formula & space group & system & method & remark & mean atomic volume [Å³ per atom] & measured \\
\hline
WMo3S6Se2 & P-6m2 & - & GFN1-xTB (tight binding) & doubtful: it relaxed to a cell whose proportions differ from the given one's by over 8% & 18.1 & - \\
rock salt AlN & - & - & DFT (PBEsol) & - & 8.3 & AlN (P63mc): volume 10.43 Å³/atom (diffraction) \\
TiNbB4 & P6/mmm & - & DFT (PBEsol) & - & 8.7 & - \\
trigonal W$_2$S$_3$Se & P$\bar{3}$m1, trigonal & P$\bar{3}$m1 ordering, 20% unlike pairs & PBE+D3(BJ) & - & 18.0 & - \\
tetragonal KC & I4$_1$/acd, tetragonal & - & DFT (PBEsol) & - & 25.7 & volume 26.00 Å³/atom (diffraction) \\
orthorhombic Ga$_4$AlAs$_5$ & Imm2, orthorhombic & -1.5% uniaxial deformation along [100] & DFT (PBEsol) & - & 22.8 & - \\
rhombohedral In$_2$Ga$_3$NAs$_4$ & R3m, rhombohedral & - & DFT (LDA) & - & 21.7 & - \\
Ga2O3 & Ia-3 & - & CHGNet 0.3.0 (machine-learned potential) & - & 10.4 & Ga2O3 (C2/m): volume 10.44 Å³/atom (273 K, diffraction) \\